Experimentally, PbF2 (Fm-3m) has a highest zone-centre phonon of 257 cm⁻¹ (300 K, Raman scattering). PbF2 (Fm-3m) was studied in rev-vdW-DF2 (remark: without LO-TO splitting), where its top zone-centre optical mode equals 247 1/cm.

Experimentally, YbP (Fm-3m) has a bulk modulus of 104 GPa (295 K, synchrotron powder X-ray diffraction under pressure). Within BEEF-vdW, NaCl-type ytterbium(III) phosphide is found to have a bulk modulus B0 of 61 GPa.

hexagonal perovskite Ba₅Ta₄O₁₅ was studied in revPBE (remark: of the electrons alone, at long wavelengths), where its refr. index equals 2.15 and its optical anisotropy Δn equals 0.123.

When HfTe2 (P-3m1) is measured, a = 3.95, c = 6.66 Å (hexagonal). 1T-hafnium(IV) telluride (P3̄m1, #164) was studied in revTPSS, where its lattice constant a equals 3.893 angstrom and its cell length c equals 6.803 angstrom.

In the lab, SrF2 (Fm-3m) shows a C44 of 31.7 GPa (cubic, single crystal, 298 K). cubic strontium difluoride was studied in OFR2, where its C33 equals 132 GPa, its C44 equals 39.0 GPa and its C66 equals 39.0 GPa.

In the lab, ZnF2 (P42/mnm) shows a volume of 11.55 Å³/atom (diffraction). Within DFT (r2SCAN), rutile zinc(II) fluoride is found to have a volume of 11.5 Å³/atom.

vacancy-ordered double perovskite rubidium hexabromotellurate(IV) was studied in revPBE+D3, where its volume equals 35.4 Å³/atom.

Measurements on ZnGeP2 (I-42d) find a band gap of 2.2 eV (chalcopyrite, 0 K, direct). Within revPBE+D3, chalcopyrite zinc germanium diphosphide is found to have a calculated bandgap of 1.21 eV.

blue vitriol (CuSO₄·5H₂O) was studied in LAK, where its net spin moment equals 0.05 μ_B/atom.

In the lab, KInSe2 (C2/c) shows a band gap of 2.71 eV (film, UV/visible spectroscopy). KInSe2 (C2/c) was studied in DFT (PBE), where its calculated bandgap equals 1.46 eV.

pyrite-type osmium(IV) sulfide (Pa3̄, #205) (with r2SCAN cell and atomic positions) was studied in DD-RSH-CAM, where its calculated Eg^dir equals 1.13 eV.

Within B3LYP, NH4Cl (P-43m) is found to have a calculated bandgap of 6.43 eV.

tetragonal ferrous telluride (P4/nmm, #129) was studied in r2SCAN+D4, where its E_f equals -0.14 eV/atom.

Within G0W0@r2SCAN, tetragonal Sr₂CuO₂Br₂ (I4/mmm, #139) (using the Hubbard-U-corrected r2SCAN-rVV10 structure) (remark: by VASP) is found to have a calculated bandgap of 2.07 eV.

When CuO (C2/c) is measured, the formation enthalpy is -157.3 kJ/mol (monoclinic). monoclinic copper monoxide was studied in DFT-LDA, where its E_f equals -0.80 eV/atom.

orthoferrite YbFO (Pnma, #62) was studied in r2SCAN+U, corrected for spin-orbit coupling, where its E_f equals -2.66 eV/atom.